First-principles data

hybrid DFT (HSE06) run on Fe1 Mn3 Ni4 (space group P4/mmm) finished: calculated VBM–CBM gap = 0.00 eV
GAM run on Br3 Cs1 Mn1 (space group Pm-3m) finished: maximum spin magnetic moment on a single atom = 4.489 Bohr magnetons [experiment: Br3 Cs1 Mn1 (CsNiCl3 type, P63/mmc): ordered moment 3.5 μB (for Mn, 4.5 K)]
r2SCAN-L run on CdB2O4 (space group Cccm) finished: strong-absorption onset (α = 10 μm⁻¹) = 5.258 eV, power reflection coefficient at 589 nm = 8.657 %, refractive index at a wavelength of 589 nm = 1.834, 589 nm extinction coefficient = 0.000, refractive index at a wavelength of 193 nm = 2.089, 193 nm extinction coefficient = 0.409
EAM (force field) run on Co2 Cu1 Ti3 (space group P-3m1) finished: elastic stiffness coefficient c44 = 31.57 GPa, ν_VRH = 0.384, aggregate compressional wave velocity VP = 5.143 km/s, isotropic aggregate VS = 2.229 km/s, elastic-constant Debye temperature TD = 308.5 K
PET-OMAD-S (machine-learned potential) run on Ag8Si (space group I4/mmm) finished: Hill shear modulus = 31.90 GPa, E_VRH = 87.59 GPa, elastic stiffness coefficient c11 = 169.5 GPa, elastic stiffness coefficient c12 = 73.42 GPa, elastic stiffness coefficient c13 = 101.2 GPa, elastic stiffness coefficient c33 = 141.6 GPa
PET-OMat-S (machine-learned potential) run on Mo3 Nb4 V2 (space group P-3m1) finished: heat of formation = -0.04 eV per atom
rVV10 run on tetragonal CHN, at 2 GPa finished: electron effective mass = 1.38 m₀
PET-MAD-S 1.6 (machine-learned potential) run on Cu1 Ga2 Sb1 Se2 (space group I-4m2) finished: Hill shear modulus = 29.06 GPa, E_VRH = 74.45 GPa, elastic stiffness coefficient c11 = 101.7 GPa, elastic stiffness coefficient c12 = 24.43 GPa, elastic stiffness coefficient c13 = 44.61 GPa, elastic stiffness coefficient c33 = 79.07 GPa
DFT (PBEsol) run on As7 Ga1 In6 (space group R3) finished: cell volume per atom = 27.3 A^3/atom
DFT (PBEsol) run on Ga1 In8 Si1 (space group P1) finished: calculated VBM–CBM gap = 0.00 eV
DFT (r2SCAN) run on Br5 Cu1 Li4 (space group R3m), +2% uniaxial strain along [11-20] finished: reciprocal of the direction-averaged inverse hole effective mass = 1.361 m₀, E(ε) − E(0) = 0.649 meV per atom, axial stress under uniaxial loading (tensile positive) = 0.458 GPa
PBEsol+DMFT run on Ca2CrAs3 (space group P-1) finished: largest paramagnetic-state d-shell local moment at long times = 0.824 Bohr magnetons, largest instantaneous d-shell magnetic moment = 2.201 Bohr magnetons, effective mass enhancement = 1.649
DFT (r2SCAN) run on Hf2 Mn1 Pt9 (space group P4/mmm), no spin finished: calculated VBM–CBM gap = 0.00 eV
MACE-MPA-0 (machine-learned potential) run on ordered Sr0.8Ca0.2O (space group I4/m) finished: compression modulus = 88 GPa
DFT (PBEsol) run on HfMn2P2 (space group I4/mmm) finished: heat of formation = -0.93 eV per atom
PET-MAD-S 1.6 (machine-learned potential) run on P1 Pd3 Pt1 (space group C2/m), +2% biaxial strain in the (001) plane finished: cell volume per atom = 15.5 A^3/atom
HSE12s run on Pd4Cd3Al (space group I4/mmm) finished: electronic density of states near the Fermi level (within about 0.2 eV) = 0.302 states/eV per atom
HSE06+D3(BJ) run on Te (space group C2/c) finished: calculated Eg^dir = 1.131 eV [experiment: Te (hexagonal, P3121): band gap 0.33 eV]
DFT (PBEsol) run on inverse Heusler Mn2CoAl (remark: doubtful) finished: cell volume per atom = 11.2 A^3/atom
hybrid DFT (HSE06) run on O6 Sn1 Sr2 Zr1 (space group C2/m) finished: electron effective mass = 0.51 m₀
OFR2 run on Nb (space group Pm-3n) finished: cell volume per atom = 18.1 A^3/atom [experiment: Nb (Im-3m): volume 18.07 Å³/atom (diffraction)]
rVV10 run on C6H2B2Cl2O4 (space group P-1) (remark: doubtful) finished: reciprocal of the direction-averaged inverse hole effective mass = 1.899 m₀
MACE-MPA-0 (machine-learned potential) run on Hg2 Mg3 Se2 Te3 (space group Imm2) finished: heat of formation = -0.65 eV per atom
LC-ωPBE run on Cr1 Li2 O4 Pb1 (space group I-42m) (remark: without LO-TO splitting) finished: highest phonon wavenumber at q = 0 (without LO–TO splitting) = 772 1/cm